At the HSE06 level, a nanosheet of SnGeSb4Se8 (remark: doubtful: the step to a band edge, which was taken from another method's bands, may not hold here) shows a theoretical lowest direct bandgap of 0.496 eV.

According to HSEsol, 1T-VCl2 (remark: not the ground state) has a highest spin moment of any atom of 2.678 Bohr magnetons.

At the PBE level, orthorhombic AgLiTa2O6 (Cmmm) (on the lattice of NaLiTa2O6) shows an average nearest-neighbor distance of 2.086 Å and an avg. NN distance at the Ag site (8 neighbors) of 2.616 Å.

According to rev-vdW-DF2, hexagonal WMo3Te8 (P-6m2) (+2.4% biaxial strain in the (0001) plane) has a cell volume per atom of 26 A^3/atom.

At the LAK level, a sheet of GeInSbTe4 (remark: doubtful) shows an EA of 4.8 eV.

At the mBJ level, tetragonal Sr3Zr2HfO9 (P4/mmm) shows a theoretical VBM–CBM gap of 4.4 eV.

According to GFN1-xTB (tight binding), orthorhombic GeSi2N4 (Imma) (+0.8% biaxial strain in the (001) plane) has a theoretical lowest direct bandgap of 1.260 eV.

At the LDA (VWN) level, cubic MnZn3 (Pm-3m) (remark: not the ground state) shows a net magnetization of 0.5 μB/atom.

According to PBE, orthorhombic MoNbAg2Al4 (Pmm2) (-2.4% biaxial strain in the (100) plane, other dimensions held) has a density of states within about 0.2 eV of the Fermi energy of 0.576 states/eV per atom.

According to PBE, trigonal Ti3Nb3Al2C4 (P-3m1) (+3% biaxial strain in the (10-10) plane, other dimensions held) has a density of states within about 0.4 eV of the Fermi energy of 0.346 states/eV per atom, an E(ε) − E(0) of 28.08 meV per atom and a mean in-plane normal stress in the tension-positive convention of 11.17 GPa.

At the WC level, trigonal CoNiTe2 (P-3m1) (+2% uniaxial strain along [0001]) shows a density of states within about 0.2 eV of the Fermi energy of 0.807 states/eV per atom and an avg. Fermi velocity vF of 3.265 10⁵ m/s.

At the r2SCAN level, D022 VAl3 (+2.4% biaxial strain in the (001) plane) shows a density of states within about 0.2 eV of the Fermi energy of 0.225 states/eV per atom, an avg. Fermi velocity vF of 1.959 10⁵ m/s, an E(ε) − E(0) of 15.79 meV per atom and a mean in-plane normal stress in the tension-positive convention of 7.011 GPa.

According to PET-MAD-S 1.6 (machine-learned potential), monoclinic ZnCd5Se5Te (Cm) has an E_f of -0.7 eV per atom.

At the rev-vdW-DF2 level, rhombohedral BiGa3Se2Te4 (R3m) shows a density of states within about 0.2 eV of the Fermi energy of 0.312 states/eV per atom.

At the MS2 level, rhombohedral Sb (R-3m) (at 1.5 GPa) shows a cell volume per atom of 28 A^3/atom. Experimentally, Sb (R-3m) at ambient pressure has a volume of 30.20 Å³/atom (diffraction).

According to LAK, trigonal MnAs2O6 (P-31m) has a theoretical VBM–CBM gap of 1.5 eV.